First-principles data

HfZr2N3 (space group P-3m1, no. 164), neutral interstitial C (C_i), 36-site supercell by DFT (PBE) → largest displacement magnitude among host-lattice atoms 0.659 Å
Sn2GeSe6 (space group C2/m, no. 12), 2D slab, 2 monolayers by PBE+D3 → IP 5.78 eV
ScZn3(0001) (space group P6_3/mmc, no. 194), thickness t = 6.5 Å by DFT (PBE) (remark: doubtful: it includes the strain energy of another functional's geometry) → E_surf 1.03 J m-2
Nb2P2SeS (space group Imm2, no. 44) by RPBE (remark: doubtful: it includes the strain energy of another functional's geometry) → formation energy referenced to the Immm phases of NbPSe and NbPS 13.62 meV atom⁻¹
rock-salt ZrN by AM05 → density of states N(E) averaged over approximately E_F ± 0.4 eV 0.315 states/eV per atom
simple cubic Ge(001), thickness t = 16.3 Å by DFT (r2SCAN) → density of states N(E) averaged over approximately E_F ± 0.2 eV 0.429 states/eV per atom
ordered GaSe0.5S0.5 (space group P3m1, no. 156), Zn-for-Ga substitution (ZnGa) (site 4 of 8), x_Zn = 12.5% by PBE+D3(BJ) (remark: doubtful) → net magnetic moment of the simulation cell (spin only) 0.156 Bohr magnetons, maximum site-projected spin moment 0.025 Bohr magnetons
MgZnGeO4 (space group C2/m), N substituting for O (site 1 of 3), 12.5% N by RPBE → net magnetic moment of the simulation cell (spin only) 1 Bohr magnetons, maximum site-projected spin moment 0.407 Bohr magnetons
In2Ga3AlAs6 (space group P3m1, no. 156), Si-for-Ga substitution (SiGa) (site 3 of 3), x_Si = 16.7% by DFT (PBEsol) → length of lattice vector a 4.127 Å, c lattice constant 19.93 Å, ⟨d_NN⟩ (dopant site, 4-fold coordination) 2.429 Å, lattice volume change on a per-atom basis -0.249 %
dyscrasite (Ag3Sb) (space group Pmm2, no. 25) by DFT (r2SCAN) → average volume per atom 19.7 Å³ per atom [measured: volume 18.93 Å³/atom (diffraction)]
MgTiSnO5 (space group Cmc2_1, no. 36) by DFT (PBE) (remark: doubtful: it includes the strain energy of another functional's geometry) → formation energy from the elements -2.32 eV atom⁻¹
HfSiO4 (space group I-4m2, no. 119), Al-for-Si substitution (AlSi), (001) biaxial strain ε_∥ = +1% (ordered-cell indexing), 1 of 4 sublattice sites by DFT (PBE) → net magnetic moment of the simulation cell (spin only) 1 Bohr magnetons, maximum site-projected spin moment 0.087 Bohr magnetons
Ga2Al2P3Cl3, slab model of the (100) surface, film thickness ~10 Å, plane indexed on the ordered lattice, Sb replacing the outermost P atoms by DFT (PBEsol) → mean nearest-neighbour (NN) spacing 2.372 Å, vertical height h between the lowest and highest atoms 9.276 Å, nearest-neighbour distance from a substitution site to the rest of the slab 2.635 Å
GaAl2P3(11-20) (space group P3m1, no. 156), thickness t = 7.7 Å by HSE06@PBE → calculated VBM–CBM gap 2.04 eV
ZnAl6SnN8 (space group Pm, no. 6), neutral N monovacancy (VN) (site 2 of 6), 32-site supercell by DFT (PBE) → mean outward relaxation of the nearest neighbours around the defect 0.052 Å, largest displacement magnitude among host-lattice atoms 0.131 Å
ordered Sn0.25Si0.75 (space group R3m, no. 160), P-for-Si substitution (PSi) (next to 4 Si), 1 of 21 replaced by DFT (PBEsol) (remark: doubtful) → net magnetic moment of the simulation cell (spin only) 0.470 Bohr magnetons, maximum site-projected spin moment 0.017 Bohr magnetons
RuNiSi4(100) (space group C2/m, no. 12), thickness t = 6.2 Å by DFT (PBE) → electron work function 5.02 eV
1T-TiS2 (space group P-3m1), neutral S interstitial, under +1.5% of biaxial strain in the (0001) plane, 27-atom cell, Ti-rich by PBE+D3(BJ) → ΔE_f 3.92 eV
Tl (space group P63/mmc), neutral O interstitial, under -1% of biaxial strain in the (0001) plane, 36-atom cell by DFT (r2SCAN) → density of states N(E) averaged over approximately E_F ± 0.4 eV 0.443 states/eV per atom
CoNi2Cu (space group P4mm, no. 99) by EAM (force field) → G_VRH 74.93 GPa, Young's modulus E in the Hill approximation 195.0 GPa, second-order elastic constant C11 290.0 GPa, second-order elastic constant C12 67.50 GPa, second-order elastic constant C13 135.1 GPa, second-order elastic constant C33 216.7 GPa
Co2Al3(100) (space group C2/m, no. 12), thickness t = 3.7 Å by DFT (PBE) → density of states N(E) averaged over approximately E_F ± 0.2 eV 0.630 states/eV per atom
Fe7Ni (space group Cmmm), neutral Fe-on-Ni antisite, 32-atom cell, Ni-rich by PET-OMat-S (machine-learned potential) → ΔE_f -0.13 eV
MoW2O9 (space group Cmmm, no. 65) by DFT (r2SCAN) → mean bond length at the Mo site for 6-fold coordination 1.898 Å
La2O3 (space group C2/m), neutral La vacancy, under -2.4% of biaxial strain in the (10-10) plane, 30-atom cell, O-rich by MACE-MPA-0 (machine-learned potential) → ΔE_f 1.75 eV
H2ZnO2 (space group P-3m1), sheet, 4 layers by PBE+D3(BJ) → calculated VBM–CBM gap 2.35 eV
B20 CoGe(001) (space group P2_13, no. 198), thickness t = 4.6 Å by DFT (PBE) → electron work function 4.40 eV
Sc2F3Br3, Te-for-Br substitution (TeBr) in a sheet, 1 of 12 replaced by HSE03 (remark: doubtful) → EA 4.32 eV
Rh3Si2 (space group P-3m1), (0001) surface, 10.1 Å film by DFT (PBEsol) → density of states N(E) averaged over approximately E_F ± 0.2 eV 0.543 states/eV per atom
Ru2Sb2TeS (space group P2_1, no. 4) by DFT (PBE) → average volume per atom 20.8 Å³ per atom
Ge2N2O(010) (space group Cmc2_1, no. 36), thickness t = 11.6 Å by DFT (PBEsol) → mean nearest-neighbour (NN) spacing 1.777 Å, separation of the film's two opposite outermost atomic planes 10.23 Å, shortest interatomic distance 1.721 Å
SnCu, slab model of the (10-10) surface, t ≈ 7 Å, outermost Sn atoms replaced with Al by DFT (PBE) → density of states N(E) averaged over approximately E_F ± 0.2 eV 0.439 states/eV per atom
La2Pd3IrGe4 (space group P4mm, no. 99) by DFT (PBEsol) → density of states N(E) averaged over approximately E_F ± 0.4 eV 0.589 states/eV per atom